HSE12s predicts that Mg2GdAg in #139 has a net magnetization of 0.0 Bohr magnetons per atom.
r2SCAN+D3(BJ) gives PtNO2F6 in Cmmm (at 4 GPa) a net magnetization of 0.1 Bohr magnetons per atom.
AM05 predicts that manganese tetraboride in #58 has a net magnetization of 0.1 Bohr magnetons per atom.
PBEsol gives Mn3Fe3Ga2 in #47 a net magnetization of 1.4 Bohr magnetons per atom.
LDA predicts that HfFe5 in #216 (+2% isotropic strain within the (001) plane) has a net magnetization of 1.6 Bohr magnetons per atom.
r²SCAN gives Rh2O3(II)-type iron(III) oxide (+1% [100] uniaxial strain) a net magnetization of 2.0 Bohr magnetons per atom. Experiment gives unstrained Fe2O3 (γ (cubic, spinel type), Fd-3m) a saturation moment per atom of 0.478 μB (at saturation).
r²SCAN predicts that Rb2CuTlF6 in #225 has a net magnetization of 0.1 Bohr magnetons per atom.
PBEsol+SOC predicts that EuRh2 in #227 (-3.6% isotropic strain within the (001) plane) has a net magnetization of 2.1 Bohr magnetons per atom.
HSE06 predicts that Ca3CrN3 in #63 (fixed Ca3TiN3 cell) has a net magnetization of 0.1 Bohr magnetons per atom.
r²SCAN gives Ti2PtAl3 in P63/mmc (+2% biaxial strain in the (0001) plane) (remark: doubtful) a net magnetization of 0.5 Bohr magnetons per atom.
r²SCAN predicts that FeCo2Si in #123 (fixed FeCo2Ga cell) has a net magnetization of 1.5 Bohr magnetons per atom. Experimentally, unstrained FeCo2Si (L2_1 Heusler, Fm-3m) has a saturation moment per atom of 1.492 μB (5 K, SQUID magnetometry).
EV93 predicts that MnPd in #123 (remark: not the ground state) has a net magnetization of 2.2 Bohr magnetons per atom.